MEAM (force field) run on B2 PdCu in Pm-3m, -1.5% biaxial strain in the (111) plane, other dimensions held (remark: without LO-TO splitting) finished: highest zone-center phonon = 195 cm⁻¹
r2SCAN run on Al1 Mo2 Nb2 W1 in Cm finished: volume = 16.3 Å³ per atom
r2SCAN run on Co2 Cu3 Pt1 in P-6m2 finished: formation energy = 0.07 eV per atom
HSE06 run on B2 Ba1 Ca1 O5 in C2 finished: calculated band gap = 6.15 eV
HSE06 run on Cu1 Mo1 Ni1 Ti3 in I4/mmm, ε_biax = +2% in the (110) plane, all other strains zero finished: calculated band gap = 0.00 eV
PBEsol run on RhCu2Mg3 in P4/mmm finished: formation energy = -0.19 eV per atom
HSE06 run on Hg2 S4 Si1 in I-42m finished: volume = 25.0 Å³ per atom
r2SCAN run on PbTe in P63/mmc, -2.4% biaxial strain in the (11-20) plane (remark: without LO-TO splitting) finished: highest zone-center phonon = 111 cm⁻¹; vs experiment: unstrained PbTe (Fm-3m): highest zone-centre phonon 31.7 cm⁻¹ (a transverse optical mode, at 300 K)
SOGGA run on Hf3TaCN3 in Pm-3m finished: formation energy = -1.56 eV per atom
optB88-vdW+SOC run on CrB-type YGe in Cmcm finished: density of states within about 0.2 eV of the Fermi level = 0.525 states/eV per atom
HSE06 run on Mg2Hg4Se5S in Cm finished: formation energy = -0.68 eV per atom
LDA run on germanium tetrafluoride (GeF4) in I-43m finished: calculated smallest direct gap = 5.902 eV
MACE-MPA-0 (machine-learned potential) run on Ag2 Co1 In1 Pd1 in P3m1 (remark: without LO-TO splitting) finished: highest zone-center phonon = 191 cm⁻¹
PBEsol run on Ag2 Ga2 Pd1 Pt3 in I4mm finished: density of states within about 0.4 eV of the Fermi level = 0.257 states/eV per atom, shear modulus (Hill average) = 58.40 GPa, Young's modulus (Hill average) = 158.3 GPa, highest zone-centre vibration of the computed cell = 228.5 cm⁻¹, energy of mixing from Pt2AgGa and Pd2AgGa in the P4/mmm structure = -4.503 meV/atom, Poisson's ratio (Hill average) = 0.355
r2SCAN-L run on barium pernitride (BaN2) in C2/c finished: density of states within about 0.2 eV of the Fermi level = 0.515 states/eV per atom
LDA run on Cu1 Mo2 Ti2 in I4/mmm (remark: doubtful: it includes the strain energy of another functional's geometry) finished: formation energy = -0.12 eV per atom
LDA run on Rb2Cs2HgP2 in R-3m finished: calculated band gap = 0.59 eV
r2SCAN run on MgZnO2 in P4/mmm finished: lattice constant a = 3.001 Å, lattice constant c = 4.234 Å, density = 5.300 g/cm³, mean distance to the nearest neighbour = 2.117 Å, shortest distance from Zn to another atom = 2.117 Å
r2SCAN+D3(BJ)-ATM+SOC run on Nb1 Pd1 in P4/mmm finished: volume = 16.0 Å³ per atom
r2SCAN run on Ge1 Mo1 O2 in R-3m, -3% uniaxial strain parallel to [11-20] finished: lowest optical phonon at the zone centre (negative if imaginary) = 80.42 cm⁻¹
HSEsol run on Ag1 Cu1 Sc1 Si1 in F-43m finished: density of states within about 0.2 eV of the Fermi level = 0.240 states/eV per atom, mean Fermi velocity = 9.250 10⁵ m/s
HSE06 run on B2 Hf1 Mo1 in Amm2, constrained to the TaMoB2 lattice finished: density of states within about 0.2 eV of the Fermi level = 0.093 states/eV per atom
SevenNet-l3i5 (machine-learned potential) run on C9 Ge1 Sn2 in P3m1 (remark: without LO-TO splitting) finished: highest zone-center phonon = 1181 cm⁻¹
SCAN run on Se2 Te2 V1 W1 in P3m1 finished: largest spin moment on one atom = 1.174 μB